DFT results

Within HSE06, LaBi<sub>2</sub>O<sub>4</sub>I (P4/mmm) is found to have a calculated VBM–CBM gap of 2.0 eV. Within PBEsol, LuGa<sub>2</sub>AlO<sub>6</sub> (R-3) is found to have a calculated VBM–CBM gap of 3.3 eV. K<sub>3</sub>Ta<sub>2</sub>BiO<sub>9</sub> (P-3m1) was studied in optB88-vdW, where its calculated VBM–CBM gap equals 1.2 eV. TiHf<sub>3</sub>SSe<sub>7</sub> (P3m1) was studied in HSEsol, where its calculated VBM–CBM gap equals 0.6 eV. Within HSE06, PtPdNi<sub>2</sub>Si<sub>2</sub> (P4mm) (uniaxial strain ∥ [001]: +0.8%) is found to have a calculated VBM–CBM gap of 0.0 eV. W<sub>4</sub>GaGeC<sub>2</sub> (P-6m2) was studied in r2SCAN, where its calculated VBM–CBM gap equals 0.0 eV. Within HISS+SOC, BaIn<sub>2</sub>TeSe<sub>3</sub> (C2) ((100) in-plane biaxial strain of -3%, no out-of-plane cell relaxation) is found to have a calculated VBM–CBM gap of 2.5 eV. Within HSE06+D3(BJ), BiSbAlS<sub>4</sub>Br (Cm) ((001) in-plane biaxial strain of -2.4%, no out-of-plane cell relaxation) is found to have a calculated VBM–CBM gap of 2.0 eV. Within PBEsol, Sb<sub>3</sub>S<sub>2</sub> (R-3m) is found to have a calculated VBM–CBM gap of 0.0 eV. BaTeO<sub>3</sub> (P2<sub>1</sub>/m) was studied in HSE06, where its calculated VBM–CBM gap equals 3.9 eV. In experiments on it, the optical gap is 3.8 eV (from a Tauc plot for direct transitions, at an unstated temperature, by diffuse reflectance, on a powder). Within HSE06, InGaSTe<sub>2</sub> (Cc) is found to have a calculated VBM–CBM gap of 2.1 eV. SrCa<sub>2</sub>Cd<sub>3</sub>Se<sub>6</sub> (C2) was studied in N12-SX, where its calculated VBM–CBM gap equals 2.1 eV. Within HSE12, AuPS2 (Cm) is found to have a calculated VBM–CBM gap of 1.2 eV. Within HISS, YNiHgGe2 (I-4m2) (+1.5% biaxial strain in the (001) plane) is found to have a calculated VBM–CBM gap of 0.0 eV. Within r2SCAN, RbSr<sub>2</sub>Ca<sub>3</sub> (P4/mmm) is found to have a calculated VBM–CBM gap of 0.0 eV. Within LDA (VWN), V<sub>2</sub>Ir<sub>3</sub>Al (P4/mmm) is found to have a calculated VBM–CBM gap of 0.0 eV. Within HISS, In3Bi3S2Se2Te5 (Cm) is found to have a calculated VBM–CBM gap of 0.7 eV. InNbO4 (Cmmm) was studied in r2SCAN+D3(BJ), where its calculated VBM–CBM gap equals 2.6 eV. Within HSE06, IrAlS (Pmn2<sub>1</sub>) is found to have a calculated VBM–CBM gap of 1.2 eV. AgIrCuAl<sub>3</sub> (P2/m) was studied in PBEsol, where its calculated VBM–CBM gap equals 0.0 eV. In6NP4As (R3) (+2% biaxial strain in the (0001) plane, other dimensions held) was studied in r2SCAN+rVV10 (remark: doubtful: so small a gap may close between the k-points), where its calculated VBM–CBM gap equals 0.0 eV. Within v2-sregTM, CaWO<sub>4</sub> (I4<sub>1</sub>/a) (under biaxial strain of +1.5% in the (001) plane) is found to have a calculated VBM–CBM gap of 4.3 eV. HfTa3Ga2N2 (P3m1) was studied in optPBE-vdW, where its calculated VBM–CBM gap equals 0.0 eV. Within AM05, PdAu<sub>3</sub> (Fmmm) is found to have a calculated VBM–CBM gap of 0.0 eV.